Calculated properties

TASK run on tetragonal Mg4RbSb3 in P4/mmm, No. 123 finished: electron band mass = 0.40 m_e
DFT (r2SCAN) run on orthorhombic Nb5Ni in Cmmm, No. 65, at 5 gigapascals finished: wavenumber of the lowest-lying optical phonon at the Brillouin zone centre (negative if imaginary) = 100.3 1/cm
hybrid DFT (HSE06) run on L12 CrPd3 finished: density of states N(E) averaged over approximately EF ± 0.4 eV = 0.819 states/eV per atom, spin polarization near the Fermi level = -17.81 %, largest on-site spin moment = 3.847 μ_B
DFT (r2SCAN) run on orthorhombic CdPb2S3 in Immm, No. 71, (001) plane strained biaxially by +4.5%, remaining dimensions unchanged (remark: without LO-TO splitting) finished: highest optical phonon frequency at Γ = 213 1/cm
hybrid DFT (HSE06) run on hexagonal GeIrNb in P-6m2, No. 187 finished: atomic volume = 15 Å³/atom [experiment: GeIrNb (Pnma): volume = 15.52 Å³/atom (diffraction)]
WC run on tetragonal Au4Pt5 in I4/mmm, No. 139 finished: density of states N(E) averaged over approximately EF ± 0.4 eV = 0.942 states/eV per atom
DFT-PBEsol run on K2TaNbO6 in Imm2, +2% biaxial strain in the (010) plane finished: calculated band-gap energy = 2.3 eV [experiment: unstrained KTa0.5Nb0.5O3 (alloy): band gap = 3.6 eV]
vdW-DF run on rhombohedral Br6CaNa2Pb in R3, No. 146 finished: wavenumber of the lowest-lying optical phonon at the Brillouin zone centre (negative if imaginary) = 45.89 1/cm